DFT results

ScTaGe4 [F222] (+1.6% uniaxial strain along [100]) was studied in PET-OMat-S (machine-learned potential), where its volume equals 17.5 Å³ per atom.

tetragonal Sc6GaC2Bi [P4/mmm] (uniaxial [001] strain of +1%) was studied in PBEsol, where its volume equals 18.0 Å³ per atom.

Experiment gives BaTiS3 (P63/mmc) a volume of 22.92 Å³/atom (diffraction). hexagonal barium titanium sulfide [P6_3/mmc] was studied in SevenNet-0 (machine-learned potential), where its volume equals 23.6 Å³ per atom.

As measured, Sn (I41/amd) has a volume of 27.06 Å³/atom (298 K, diffraction). simple cubic tin was studied in PBE+D3, where its volume equals 29.5 Å³ per atom.

rhombohedral PbCdS2 [R-3m] was studied in PBEsol, where its volume equals 22.6 Å³ per atom.

CoPdSi2 [P4/mmm] was studied in PET-OMat-S (machine-learned potential), where its volume equals 12.5 Å³ per atom.

Within PBEsol, trigonal AlSc2Ga3N6 [P3m1] is found to have a volume of 9.8 Å³ per atom.

tetragonal ordered InP0.25As0.25Sb0.5 [I-4] was studied in r2SCAN, where its volume equals 30.9 Å³ per atom.

Within PBE, GaAlN2 [Cm] is found to have a volume of 11.2 Å³ per atom.

rhombohedral BaMgSeTe [R3m] was studied in revPBE+D3(BJ), where its volume equals 30.0 Å³ per atom.

Experiment gives MgCO3 (R-3c) a volume of 9.31 Å³/atom (diffraction). Within PBEsol, calcite-type magnesium carbonate is found to have a volume of 9.3 Å³ per atom.

In experiments on NbO2 (I41/a) at ambient pressure, the volume is 11.69 Å³/atom (diffraction). Within PBEsol, rutile niobium dioxide [P4_2/mnm] (at 6 gigapascals) is found to have a volume of 11.4 Å³ per atom.

In the lab, LiIrIn2 (Fm-3m) shows a volume of 16.88 Å³/atom (diffraction). Within LDA, cubic LiIrIn2 [Fm-3m] is found to have a volume of 16.4 Å³ per atom.

Experiment gives TaC (Fm-3m) a volume of 11.04 Å³/atom (diffraction). TaC [P63/mmc] was studied in LDA, where its volume equals 12.6 Å³ per atom.

Within optB88-vdW, trigonal Pb3P2As4Cl4 [P3m1] is found to have a volume of 28.3 Å³ per atom.

B2 TiCo [Pm-3m] was studied in PBE, where its volume equals 13.2 Å³ per atom.

trigonal Cd3SeTe2 [P-3m1] (at 1.5 gigapascals) was studied in PBE, where its volume equals 26.5 Å³ per atom.

hexagonal ordered ZnSe0.5Te0.5 [P-6m2] was studied in PBE, where its volume equals 21.9 Å³ per atom.

Within PBE, orthorhombic ordered CuIn0.5Al0.5O2 [Imm2] (-0.5% isotropic strain within the (100) plane) is found to have a volume of 12.2 Å³ per atom.

Measurements on HfO2 (P21/c) find a volume of 11.53 Å³/atom (diffraction). Within LDA, rutile hafnia is found to have a volume of 12.1 Å³ per atom.

As measured, unstrained TiN (Fm-3m) has a volume of 9.49 Å³/atom (diffraction). rock-salt TiN [Fm-3m] (+1% biaxial strain in the (001) plane) was studied in GFN1-xTB (tight binding), where its volume equals 9.3 Å³ per atom.

Within r²SCAN+D3(BJ)+SOC, hexagonal TiMoN2 [P-6m2] is found to have a volume of 9.6 Å³ per atom.

hexagonal Sr2AgAuBi2 [P-6m2] was studied in PET-OMat-S (machine-learned potential), where its volume equals 30.8 Å³ per atom.

Experiment gives Na3Sb (P63/mmc) a volume of 29.48 Å³/atom (diffraction). hexagonal sodium antimonide was studied in r2SCAN, where its volume equals 29.0 Å³ per atom.